Simulation summary

MACE-MPA-0 (machine-learned potential) run on B1 In2 N1 P2 (No. 8) finished: lowest optical phonon at the zone centre (negative if imaginary) = 67.37 cm⁻¹
WC run on Co4 Cu1 Zr5 (No. 123) finished: density of states within about 0.2 eV of the Fermi level = 1.128 states/eV per atom
vdW-DF3-opt1 run on In1 N4 Sc1 Y2 (No. 123) finished: volume = 13 Å³/atom
GW (G0W0 from PBE) run on Cs1 H1 O1 (No. 36), (001) in-plane biaxial strain of -1.5% finished: theoretical smallest direct gap = 6.015 eV
MS0 run on F6 Ni1 Rh1 (No. 148), (0001) in-plane biaxial strain of +2.4% finished: largest spin moment on one atom = 1.793 μB
DFT-PBEsol run on PbCl2 (P21/m), +1% biaxial strain in the (100) plane (remark: without LO-TO splitting) finished: top optical phonon = 189 cm-1
PET-OMat-S (machine-learned potential) run on Al4 N1 P1 Sb2 (No. 115) finished: shear modulus (Hill average) = 35.79 GPa, Young's modulus (Hill average) = 92.16 GPa, elastic constant C11 = 121.9 GPa, elastic constant C12 = 44.33 GPa, elastic constant C13 = 54.12 GPa, elastic constant C33 = 102.3 GPa
DFT-r2SCAN run on Al3 B1 N2 P2 (No. 8) finished: hole mass (harmonic mean over directions) = 0.394 m_e
r2SCAN+rVV10 run on Al4 N1 P3 (No. 156) finished: volume = 18 Å³/atom
B1WC run on Pd1 Se1 Sr2 (No. 166), using the Ba2PdSe cell parameters finished: theoretical band gap = 1.3 eV
MS-B86bl run on Al3 Bi1 In3 P5 (No. 156) finished: energy of formation = -0.3 eV/atom
MACE-MPA-0 (machine-learned potential) run on vanadium disilicide (No. 70), using the TiSi2 cell parameters finished: lowest optical phonon at the zone centre (negative if imaginary) = 152.9 cm⁻¹
HISS run on NiCuSb2 (P-3m1) finished: volume = 18 Å³/atom; vs observed: volume = 18.26 Å³/atom (diffraction)
HISS run on Mg1 Pb3 S2 Se2 (No. 25) finished: mean electron mass = 0.15 m_e
CHGNet 0.3.0+D3(BJ) (machine-learned potential) run on Mg2HgZn2O5 (R3m), at 6 GPa finished: lowest optical phonon at the zone centre (negative if imaginary) = -29.81 cm⁻¹
DFT-r2SCAN run on Mg1 Sb1 Sr1 (No. 139), under 4 GPa pressure finished: lowest optical phonon at the zone centre (negative if imaginary) = 69.71 cm⁻¹